First-principles data

## BiSbTe₃ in C2/m, atomically thin sheet, 2L
PBE+D3(BJ) results
electron affinity: 4.3 eV

## C15 Pt₂Y, neutral N interstitial (Nᵢ), 24-atom supercell, Y-rich conditions
GGA-PBE results
remark: doubtful: it includes the strain energy of another functional's geometry
formation energy: 1.8 eV

## CIn₂N(11-20) surface in R-3m, 6.7 Å thick film
GGA-PBE results
mean distance to the nearest neighbour: 2.280 Å
distance between the film's outermost nuclei: 4.993 Å
shortest distance between two atoms: 2.224 Å

## geikielite (magnesium titanium trioxide), (11-20) slab, 7.6 Å thick film
rigid-ion Morse (force field) results
surface energy: 1.7 J/m2

## Ca₄Sb₂Se in P-6m2
HSE06@PBE results
calculated widest gap near the Fermi level: 1.800 eV
calculated gap between filled and empty levels: 1.800 eV

## ordered Sr₀.₅Ca₀.₅H₂(100) surface in Pmn2₁, 7.5 Å thick film
GGA-PBE results
calculated band gap: 3.1 eV

## GaSe in P63/mmc, (10-10) surface, 9.8 Å film
GGA-PBE results
density of states within about 0.2 eV of the Fermi level: 0.295 states/eV per atom

## potassium sodium gold antimonide KNa₂Au₃Sb₂ in R3m
GGA-PBE results
formation energy: -0.4 eV/atom

## Th2Al, (101) film, about 11 Å thick
optB86b-vdW results
density of states within about 0.2 eV of the Fermi level: 1.269 states/eV per atom

## Cd₂S₃Se₂Zn₃(11-20) surface in R3m, 7.9 Å thick film
DFT-LDA results
calculated band gap: 1.9 eV

## Sc2SnO5 in Cmcm, (001) surface, 10.4 Å film
GGA-PBEsol results
mean distance to the nearest neighbour: 1.988 Å
distance between the film's outermost nuclei: 8.460 Å
shortest distance between two atoms: 1.848 Å

## ZrSSe in P63mc
PBE+D3(BJ) results
remark: doubtful
density of states within about 0.4 eV of the Fermi level: 0.251 states/eV per atom

## GaSb₂ScSeTe₅ in Pm
PBE+SOC results
remark: doubtful: it includes the strain energy of another functional's geometry
energy of mixing from GaSb3SeTe5 and GaSc3SeTe5 in the Pm structure: 6.448 meV/atom

## intermetallic FeCoNi(010) surface in Imm2, 8.8 Å thick film
MACE-MPA-0 (machine-learned potential) results
surface energy: 2.5 J/m2

## hafnium vanadium oxide HfVO₄ in P2₁, (100) slab, 9.6 Å thick film
GGA-PBEsol results
largest spin moment on one atom: 0.993 μB

## Nb in Im-3m, (110) surface, 13.8 Å film
SCAN results
density of states within about 0.2 eV of the Fermi level: 1.283 states/eV per atom

## aluminum tin oxide Al₄SnO₈ in C2/m, neutral O vacancy (VO) (next to 1 Al), supercell of 26 atoms
PBE+D3(BJ) results
calculated widest gap near the Fermi level: 2.250 eV
calculated gap between filled and empty levels: 2.250 eV

## Zr2RuC in P63/mmc, neutral Ru interstitial, 32-atom cell, from the pure elements
MACE-MPA-0 (machine-learned potential) results
remark: doubtful: the cell's symmetry or starting geometry may have kept it from a lower structure
formation energy: 0.6 eV

## molybdenum, (110) thin film, ca. 9 Å thick, outermost molybdenum exchanged for tungsten
DFT-LDA results
mean distance to the nearest neighbour: 2.638 Å
height between the outermost atoms: 6.462 Å
distance from a replaced site to the nearest atom of the rest of the film: 2.638 Å

## niobium titanium oxide NbTi₃O₈ in Cmmm, neutral Ti vacancy (VTi) (site 1 of 2), relative to the pure elements, supercell of 24 atoms
GGA-PBEsol results
formation energy: 9.8 eV

## beta-InSe in P63/mmc, sheet, 3 layers
DFT-LDA results
electron affinity: 5.1 eV
experiment: InSe (layered, R3m): electron affinity = 4.45 eV (few layers)

## indium aluminum gallium nitride In₃Al₂GaN₆ in Cm
GGA-PBE results
density: 5.728 g/cm³
mean distance to the nearest neighbour: 1.982 Å
lattice constant a: 12.47 Å
lattice constant b: 3.344 Å
lattice constant c: 7.943 Å
β of the conventional cell: 104.9 °

## indium gallium aluminum nitride InGa₄AlN₆ in Cm, (010) slab, 14.7 Å thick film
r²SCAN+D3(BJ)-ATM results
surface energy: 2.0 J/m2

## B₂Mg₃O₆ in Pnnm, neutral H interstitial (Hᵢ), supercell of 44 atoms
GGA-PBEsol results
largest shift of a host atom: 0.337 Å

## intermetallic NbW₂Mo₃(100) surface in C2/m, 9.5 Å thick film
GGA-PBEsol results
density of states within about 0.2 eV of the Fermi level: 0.807 states/eV per atom

## WZ aluminium arsenide(11-20) surface, 6.0 Å thick film
HSE06@PBE results
calculated smallest direct gap: 2.012 eV
experiment: bulk AlAs (cubic, F-43m): smallest direct gap = 2.95 eV

## A15 AuTa₃ in Pm-3n, Au-site Zn (ZnAu), doped with 12.5% zinc
GGA-PBEsol results
lattice constant a: 5.167 Å
mean distance from the doped site to its 12 nearest neighbours: 2.826 Å
change in volume per atom: -0.324 %

## ordered VCl₁.₅Br₁.₅, atomically thin sheet
r²SCAN results
net magnetic moment: 0.5 μB/atom

## aluminum(III) oxide, (0001) thin film, ca. 9 Å thick, outermost aluminum exchanged for indium
HSE06@PBE results
calculated band gap: 3.6 eV

## ordered Sn₀.₅Ge₀.₅C, atomically thin sheet
GGA-PBEsol results
calculated band gap: 1.7 eV

## orthorhombic dicalcium silicide in Pnma, Ca-site Co (CoCa) (4-fold site), site fraction 1/16
GGA-PBEsol results
substitution energy: 2.1 eV

## ordered ZnS₀.₅Se₀.₅(11-20) surface in P3m1, 9.9 Å thick film
HSE06@PBE results
calculated smallest direct gap: 3.120 eV